Computed values

| crystal | symmetry | system | functional | remark | result | observed |
|---|---|---|---|---|---|---|
| PbB2GeO6 | R-3 | - | DFT (PBEsol) | - | static permittivity 16.3 | - |
| Cs1 F3 Li2 | Immm | - | r²SCAN+SOC | - | calculated band gap 8.05 eV | - |
| As3 Mo1 Ta1 W1 | R3 | - | r2SCAN meta-GGA | - | density 11.46 g/cm³; mean distance to the nearest neighbour 2.567 Å; lattice constant a 5.835 Å; lattice constant c 10.11 Å; mean distance from the As site to its 6 nearest neighbours 2.573 Å | - |
| CaRh3Sn2 | P6mm | - | HSE06 hybrid DFT | - | volume 19.8 Å³ per atom | - |
| ordered ZnTe0.5Se0.5 | Cm | +1.6% (001) biaxial strain | DFT (PBEsol) | - | volume 30.2 Å³ per atom | - |
| SrPtO3 | Cmcm | - | mBJ | - | hole mass (harmonic mean over directions) 2.235 m_e | - |
| MgCdHg2Se4 | Pm | on the lattice of MgCdHg2S4 | HSE06 hybrid DFT | - | mean distance to the nearest neighbour 2.517 Å; mean distance from the Se site to its 4 nearest neighbours 2.563 Å | - |
| Nb3 S3 Se1 Te2 | Cm | - | r²SCAN+D3(BJ) | - | volume 22.7 Å³ per atom | - |
| alpha-Sr2VO4 | - | +3% (001) biaxial strain | r2SCAN meta-GGA | doubtful; without LO-TO splitting | top optical phonon 503 cm⁻¹ | unstrained Sr2VO4 (I4/mmm): highest zone-centre phonon = 605 cm⁻¹ (polycrystal, 280 K, Lorentz fit to infrared reflectivity) |
| CaBiAsO6 | P312 | - | SG4 | - | mean electronic relative permittivity 4.244; long-wavelength refractive index (mean over directions) 2.060; birefringence (extraordinary less ordinary index) -0.351 | - |
| Pb6 S5 Se1 | P-3m1 | - | HSE03 | - | calculated smallest direct gap 0.729 eV | - |
| C1 Sn1 Ti2 | R3m | - | vdW-DF2 | - | volume 16.1 Å³ per atom | - |